We ran r²SCAN on lanthanum oxytelluride (No. 139) and found that its volume is 22.5 Å³ per atom. When it is measured, the volume is 22.13 Å³/atom (diffraction).
We ran vdW-DF-cx on pyrite-type NiSe2 (Pa-3) and found that its volume is 16.8 Å³ per atom. Experimentally, it has a volume of 17.67 Å³/atom (diffraction).
We ran MACE-MPA-0 (a learned potential that was trained on PBE), at its own relaxed structure and not DFT's on hexagonal yttrium disilicide and found that its volume is 19.3 Å³ per atom. Experiment gives YSi2 (P6/mmm) a volume of 17.71 Å³/atom (diffraction).
When B2 ErAu is calculated with BEEF-vdW, the volume is 23.1 Å³ per atom. Experimentally, ErAu (Pm-3m) has a volume of 21.94 Å³/atom (diffraction).
We ran r²SCAN on Fe2Ge3 (No. 116) and found that its volume is 14.0 Å³ per atom.
We ran revPBE on KV4O10 (No. 63) (remark: it relaxed far from the starting structure) and found that its volume is 17.3 Å³ per atom. Experimentally, it has a volume of 13.26 Å³/atom (diffraction).
We ran revTPSS on orthorhombic cesium lead tribromide and found that its volume is 41.1 Å³ per atom. In experiments on CsPbBr3 (Pnma), the volume is 39.83 Å³/atom (diffraction).
When 1T-hafnium ditelluride is calculated with RPBE (remark: it relaxed far from the starting structure), the volume is 42.9 Å³ per atom.
We ran AM05 on potassium tetraborate (No. 2) and found that its volume is 12.2 Å³ per atom. In experiments on K2B4O7 (P-1), the volume is 11.92 Å³/atom (diffraction).
We ran GGA-PBE on bixbyite indium sesquioxide and found that its volume is 13.6 Å³ per atom. Experimentally, it has a volume of 12.94 Å³/atom (diffraction).
We ran revPBE+D3 on Ba8Sn4S15 (No. 29) and found that its volume is 28.1 Å³ per atom.
We ran r²SCAN on antifluorite dipotassium sulfide and found that its volume is 34.0 Å³ per atom. Experiment gives it a volume of 33.65 Å³/atom (diffraction).
We ran GGA-PBE on zirconium trisulfide (No. 11) and found that its volume is 23.4 Å³ per atom.
When corundum-type vanadium trioxide (No. 167) is calculated with AM05, the volume is 9.4 Å³ per atom. In the lab, it shows a volume of 9.91 Å³/atom (diffraction).
When argyrodite Ag8GeS6 is calculated with vdW-DF3-opt2 (remark: it relaxed far from the starting structure), the volume is 19.8 Å³ per atom. When Ag8GeS6 (Pna21) is measured, the volume is 19.99 Å³/atom (diffraction).
When romarchite (stannous oxide) is calculated with PET-MAD (a learned potential that was trained on r2SCAN), at its own relaxed structure and not DFT's, the volume is 18.6 Å³ per atom. Experiment gives it a volume of 17.46 Å³/atom (diffraction).
When sodium bromate (No. 198) is calculated with PBE+D3, the volume is 15.1 Å³ per atom. When it is measured, the volume is 15.09 Å³/atom (diffraction).
We ran HSE06 on C15 HfZn2 (Fd-3m) and found that its volume is 16.6 Å³ per atom. Experiment gives it a volume of 16.34 Å³/atom (diffraction).
When NaCl-type thorium monosulfide is calculated with PET-OMATPES (a learned potential that was trained on r2SCAN), at its own relaxed structure and not DFT's, the volume is 23.4 Å³ per atom. Experiment gives ThS (Fm-3m) a volume of 22.80 Å³/atom (diffraction).
When KAg2SbS4 (No. 121) is calculated with AM05, the volume is 25.4 Å³ per atom. Experimentally, it has a volume of 25.01 Å³/atom (diffraction).
When CdCl2-type nickel dichloride is calculated with r²SCAN, the volume is 20.8 Å³ per atom. Experiment gives NiCl2 (R-3m) a volume of 20.31 Å³/atom (diffraction).
We ran r²SCAN on L21 Co2TiAl and found that its volume is 12.3 Å³ per atom.
When type-II clathrate Na3Si17 is calculated with vdW-DF-cx, the volume is 20.0 Å³ per atom.
When BaIn2O4 (P21/c) is calculated with revTPSS, the volume is 14.9 Å³ per atom. Measurements on BaIn2O4 (P21/c) find a volume of 14.68 Å³/atom (diffraction).